Simulation summary

PBE+D3(BJ) predicts that a sheet of Ti2AsPCl2 in Pm (2 layers) (remark: doubtful) has an ionization potential of 4.99 eV.

r2SCAN+rVV10 predicts that a sheet of B6C3Se2S has an electron effective mass of 0.46 m_e.

GGA-PBEsol gives LiYHfZr in #156 a unit cell dimension a of 3.220 Å and a c lattice constant of 10.60 Å.

GGA-PBEsol gives a V_{Te} (q = 0) center (next to 1 Te and 2 Zr) in a sheet of zirconium pentatelluride (36 atoms per supercell) (remark: doubtful: the k-points may have missed a band edge, or a crossing of bands) an ionization potential of 4.62 eV.

r²SCAN predicts that a neutral Si-on-Ge antisite (site 2 of 2) in Ge3SiO8 in C2/m (36-atom cell) has a computed widest DOS gap near the Fermi level EF of 3.140 eV and a computed highest occupied to lowest unoccupied eigenvalue gap of 3.140 eV.

Experiment gives VC (Fm-3m) a work function of 3.85 eV (298 K). revPBE gives the (001) surface of rock-salt VC in Fm-3m (14.4 Å film) a vacuum work function of 4.09 eV.

GGA-PBEsol predicts that a Fe_{Mn} center in Heusler Co2MnGa in #225 (1-in-8 replacement) has a unit cell dimension a of 5.634 Å, an average bond length at the dopant site (8 nearest neighbors) of 2.428 Å and a change in cell volume per atom of 0.015 %.

In experiments on GaSe (P-6m2), the ionisation energy is 5.4 eV (ultraviolet photoemission in ultrahigh vacuum). HSE06@PBE gives a sheet of β-GaSe in P63/mmc (1 layer) an ionization potential of 6.29 eV.